When K2HgTe2 (010) in C2/m, No. 12 (14.1 Å thick film) is calculated with DFT-HSE06, the theoretical smallest direct gap is 2.488 eV.

We ran DFT (LDA) on MgCdZn3Te5 (100) in Imm2, No. 44 (8.8 Å thick film) and found that its theoretical smallest direct gap is 1.889 eV.

When the (010) surface of MgCd2STe2 in Imm2 (19.9 Å film) is calculated with HISS, the theoretical smallest direct gap is 2.431 eV.

When SrCaGe (110) in F-43m, No. 216 (5.2 Å thick film) is calculated with DFT-HSE06, the theoretical smallest direct gap is 0.823 eV.

We ran r²SCAN+D3(BJ) on a two-dimensional crystal of W2S3Te in Cm, No. 8 (2L) and found that its theoretical smallest direct gap is 0.760 eV.

When Ga3AlAs2Sb2 (010) in Cm, No. 8 (10.5 Å thick film) is calculated with DFT-PBEsol, the theoretical smallest direct gap is 0.534 eV.

We ran DFT-PBEsol on CdF2 (110) in P4_2/mnm, No. 136 (7.2 Å thick film) and found that its theoretical smallest direct gap is 2.721 eV. In experiments on bulk CdF2 (Fm-3m), the smallest direct gap is 8.7 eV.

When a two-dimensional crystal of RuSe2 in C2/m, No. 12 (2L) is calculated with HSE06+D3(BJ), the theoretical smallest direct gap is 0.960 eV.

When RaSr2S3 in P-3m1, No. 164 is calculated with HISS, the theoretical smallest direct gap is 4.003 eV and the hole mass (harmonic mean over directions) is 0.643 m_e.

We ran DFT-r2SCAN on Ga2SiS in I-42d, No. 122 and found that its theoretical smallest direct gap is 1.865 eV.

When BaGaTaO5 in C2/c, No. 15 is calculated with HSE12, the theoretical smallest direct gap is 5.627 eV and the hole mass (harmonic mean over directions) is 2.750 m_e.

When the (010) surface of RbAu2PSe4 in I222 (12.0 Å film) is calculated with DFT-r2SCAN, the theoretical smallest direct gap is 1.888 eV.

When the (100) surface of CsCuBr3 in I4/mmm (14.6 Å film) is calculated with DFT (LDA) (remark: doubtful: the gap is so narrow that the bands may be crossed or inverted), the theoretical smallest direct gap is 0.064 eV.

We ran HISS+SOC on Ba2SeTe (110) in P4/mmm, No. 123 (16.9 Å thick film) and found that its theoretical smallest direct gap is 2.522 eV.

When TlHfS2F in P2_1/m, No. 11 is calculated with TM, the theoretical smallest direct gap is 1.486 eV.

We ran DFT-r2SCAN on AgZn2GaS4 (100) in I-42m, No. 121 (8.2 Å thick film) and found that its theoretical smallest direct gap is 2.061 eV.

We ran DFT-HSE06 on the (100) surface of CaSnO3 in Pnma (8.5 Å film) and found that its theoretical smallest direct gap is 3.203 eV.

When Cs2AuCdO (010) in P2_1/m, No. 11 (4.9 Å thick film) is calculated with DFT-HSE06, the theoretical smallest direct gap is 1.571 eV.

We ran DFT-HSE06 on Ba2Sn3O8 (110) in C2/m, No. 12 (17.1 Å thick film) and found that its theoretical smallest direct gap is 3.696 eV.

When layered LiRhO2 in R-3m is calculated with N12-SX, the theoretical smallest direct gap is 3.602 eV.

When YSeO3F in P2_1/c, No. 14 is calculated with DFT-PBEsol, the theoretical smallest direct gap is 4.411 eV.

We ran DFT-r2SCAN on wurtzite MgS in P63mc and found that its theoretical smallest direct gap is 4.161 eV.

When a two-dimensional crystal of SrI2 in R-3m, No. 166 (layer number N = 1) is calculated with evGW0@r²SCAN, the theoretical smallest direct gap is 7.860 eV.

We ran DFT (LDA) on IrSiTe in P2_1/c, No. 14 and found that its theoretical smallest direct gap is 1.253 eV.

When α-TeO2 (100) in P4_12_12, No. 92 (12.1 Å thick film) is calculated with DFT (LDA), the theoretical smallest direct gap is 2.954 eV. Experiment gives bulk TeO2 (alpha-TeO2 (paratellurite), P41212) a smallest direct gap of 3.79 eV (powder, diffuse reflectance spectroscopy).

When the (11-20) surface of CaHfO3 in R-3 (5.5 Å film) is calculated with AM05, the theoretical smallest direct gap is 3.993 eV.

We ran DFT-HSE06 on a (10-10) surface slab of Na3Ba3AsSb2 (ca. 7 Å thick, in the ordered crystal's own setting) and found that its theoretical smallest direct gap is 0.738 eV.

We ran DFT-PBEsol on KTaO3 (11-20) in R-3, No. 148 (5.4 Å thick film) and found that its theoretical smallest direct gap is 4.272 eV. Measurements on bulk KTaO3 (Pm-3m) find a smallest direct gap of 4.15 eV (295 K, spectroscopic ellipsometry).

We ran HSE12s on FrNa2P (100) in Pmmn, No. 59 (9.9 Å thick film) and found that its theoretical smallest direct gap is 0.669 eV.

When the (010) surface of ScBi2S4Cl in C2/m (9.8 Å film) is calculated with r²SCAN+D3(BJ)-ATM, the theoretical smallest direct gap is 1.280 eV.

We ran rSCAN on MgHgO2 (001) in C2/c, No. 15 (10.7 Å thick film) and found that its theoretical smallest direct gap is 2.713 eV.

We ran DFT-HSE06 on SrInAlTe4 in P4/nbm, No. 125 and found that its theoretical smallest direct gap is 1.775 eV.